{"compound": "AlGa3InP5", "space_group": "R3m", "method": "PBEsol0", "calculated smallest direct gap [eV]": 2.591}
{"compound": "AlGa2N2Sb", "space_group": "P3m1", "method": "MACE-MPA-0 (machine-learned potential)", "shear modulus (Hill average) [GPa]": 28.92, "Young's modulus (Hill average) [GPa]": 75.71, "elastic constant C11 [GPa]": 163.5, "elastic constant C12 [GPa]": 75.78, "elastic constant C13 [GPa]": 7.18, "elastic constant C33 [GPa]": 116.8}
{"compound": "GeBi2S2Te2", "system": "2D sheet, +1.6% uniaxial strain in its plane, at right angles to a shortest lattice vector", "method": "DFT (PBEsol)", "remark": "without LO-TO splitting", "top optical phonon [cm⁻¹]": 236}
{"compound": "AlScY2O6", "space_group": "P-6m2", "system": "+1% biaxial strain in the (0001) plane", "method": "DFT (PBEsol)", "lowest optical phonon at the zone centre (negative if imaginary) [cm⁻¹]": 102.8}
{"compound": "Ca3SSe2", "space_group": "P-6m2", "system": "P-6m2 order with 25% unlike pairs", "method": "PET-MAD-S 1.6+D3(BJ) (machine-learned potential)", "volume [Å³ per atom]": 24.9}
{"compound": "Zr2As3PS12", "space_group": "Pm", "method": "DFT (r2SCAN)", "mean electron mass [electron masses]": 0.87}
{"compound": "Al2O3", "space_group": "P-3m1", "method": "MACE-MPA-0 (machine-learned potential)", "volume [Å³ per atom]": 10.1, "expt.": "Al2O3 (R-3c): volume = 8.48 Å³/atom (diffraction)"}
{"compound": "Co4WMo", "space_group": "P-6m2", "method": "EAM (force field)", "lowest optical phonon at the zone centre (negative if imaginary) [cm⁻¹]": 42.75}
{"compound": "GaScN2", "space_group": "P3m1", "method": "DFT (PBE)", "mean electronic relative permittivity": 6.500}
{"compound": "Fe", "space_group": "Fm-3m", "method": "RPBE", "remark": "doubtful", "volume [Å³ per atom]": 10.6, "expt.": "Fe (Im-3m): volume = 11.76 Å³/atom (298 K, diffraction)"}
{"compound": "Al3Ga5Se8", "space_group": "P3m1", "system": "+2% biaxial strain in the (0001) plane", "method": "PBE+D3", "mean electron mass [electron masses]": 0.12}
{"compound": "YLuSi2O7", "space_group": "C2/m", "method": "hybrid DFT (HSE06)", "remark": "doubtful", "calculated smallest direct gap [eV]": 4.757}
{"compound": "cubic TaAgO3", "system": "-3% biaxial strain in the (001) plane", "method": "HSE06@PBE", "calculated band gap [eV]": 3.42}
{"compound": "PbCdTe2", "space_group": "P-4m2", "system": "on the lattice of CdHgTe2", "method": "DFT (PBEsol)", "mean distance to the nearest neighbour [Å]": 2.763, "mean distance from the Pb site to its 4 nearest neighbours [Å]": 2.954}
{"compound": "Zn2SSe", "space_group": "P3m1", "system": "+3% biaxial strain in the (11-20) plane", "method": "DFT (r2SCAN)", "mean electron mass [electron masses]": 0.15}
{"compound": "Hf2Mg3O7", "space_group": "Cmc21", "system": "+3% biaxial strain in the (001) plane", "method": "MACE-MPA-0 (machine-learned potential)", "volume [Å³ per atom]": 12.1}